NaY2Al3Hf2O12 (I41/acd, No. 142) by r2SCAN+U ΔSCF, scaled to measurement -> estimated lowest 4f→5d absorption energy of Ce³⁺ 3.07 eV
Na2LiBa4AgTe4F4 (P222, No. 16), (110)-oriented surface by r2SCAN -> surface formation energy 0.58 J/m^2
FeCoP2 (P21/m) by r2SCAN -> enthalpy of formation -0.47 eV atom⁻¹
Ruddlesden-Popper Sr3Fe2O6 (I4/mmm, No. 139) by r2SCAN+U, with faces that a learned potential relaxed and DFT didn't -> 5 nm particle formation energy from slabs optimized with a machine learning potential rather than DFT -2.434 eV atom⁻¹
FeBi2 (I4/mcm, No. 140) by r2SCAN -> total magnetic moment per atom 0.00 μB/atom
alpha-diterbium trisulfide by r2SCAN -> V/N 21.8 Å³/atom
La2Tm3Ru2 (P-1, No. 2), (01-1)-oriented surface by r2SCAN -> surface formation energy 0.95 J/m^2
TlCu4Mg8Al3Se16 (P-4m2) by r2SCANh -> enthalpy of formation -1.08 eV atom⁻¹
InGa3Se5 (P3m1, No. 156) by r2SCAN+rVV10 -> enthalpy of formation -0.66 eV atom⁻¹
Bi8In3IrTa4O28 (P1, No. 1) by evGW0 -> computed VBM–CBM gap 2.57 eV
pyrochlore gadolinium hafnate by r2SCAN -> enthalpy of formation -3.82 eV atom⁻¹
BN (P63mc) by r2SCAN+rVV10, without spin-orbit coupling, over all directions -> electron effective mass m* 0.50 m0
Li2O2 (P-62m) by r2SCAN -> compression modulus 82 GPa; vs observed: Li2O2 (P63/mmc): bulk modulus 94.77 GPa (powder, synchrotron XRD in a diamond anvil cell to 57 GPa)
ordered Ba0.75Sr0.25O (R-3m, No. 166), (01-15)-oriented surface by r2SCAN -> surface formation energy 0.54 J/m^2
Mg6BeB14O26F4 (F23, No. 196) by r2SCAN -> mass per unit volume 2.96 g/cm3, energy of cohesion 6.30 eV atom⁻¹
CsSc8ThGe2N6 (Pmmn, No. 59) by r2SCAN -> V/N 17.2 Å³/atom
Fe2Sn (R-3m, No. 166), (0001)-oriented surface, slab: large by r2SCAN -> energy of fluorine adsorption with the regularized-restored SCAN (r²SCAN) functional -1.28 eV
molybdenum(IV) selenide (P31m, No. 157) by DD-r2SCANH with spin-orbit coupling -> excess of the smallest direct bandgap over the fundamental bandgap at the DD-r2SCANH level 0.07 eV
NaAc3GeTe3 (I4132) by r2SCAN+rVV10 -> enthalpy of formation -1.56 eV atom⁻¹
Sc2PbC (P63/mmc, No. 194), face: (1 0 2), rich: Pb by r2SCAN -> (102) surface energy for the lowest-energy termination under the most Pb-rich conditions 1.00 J/m^2, (102) work function (most stable termination, Pb-rich limit) 3.77 eV
Ba24Co7O36(NO4) (P-4m2, No. 115) by r2SCAN+U (remark: the magnetic order is undecided) -> maximum local magnetic moment 2.95 Bohr magnetons, saturation magnetisation μ_0M_s 0.06 T, min(E_non-FM) − EFM -2 meV per magnetic atom
PdBi (P63/mmc, No. 194) by r2SCAN -> total magnetic moment per atom 0.00 μB/atom
Mg2ZrIn4 (I4/mmm, No. 139) by r2SCAN+rVV10 -> compression modulus 64 GPa
zinc-blende ZnSe, (110)-oriented surface by r2SCAN+rVV10 -> EA (semi-local DFT) 4.06 eV, IE (semilocal DFT) 5.93 eV; vs observed: electron affinity 4.12 eV ((110) face, photoemission ionisation energy minus band gap), ionisation energy 6.82 eV ((110) face, photothreshold)